Computed values

AlGaN2 (P3m1, trigonal), +3% biaxial strain in the (0001) plane / PET-OMat-S (machine-learned potential) / V/N: 12 Å³/atom
Al2GaIn2P5 (R3m, rhombohedral), +2.4% uniaxial strain along [1-100] / DFT-PBEsol / V/N: 23 Å³/atom
Co4SnGe (P-6m2) / DFT-PBEsol / V/N: 12 Å³/atom
SmOCl (P4/nmm), -0.8% biaxial strain in the (110) plane / PET-OMat-S (machine-learned potential) / V/N: 18 Å³/atom [experiment: unstrained SmOCl (P4/nmm): volume 17.76 Å³/atom (diffraction)]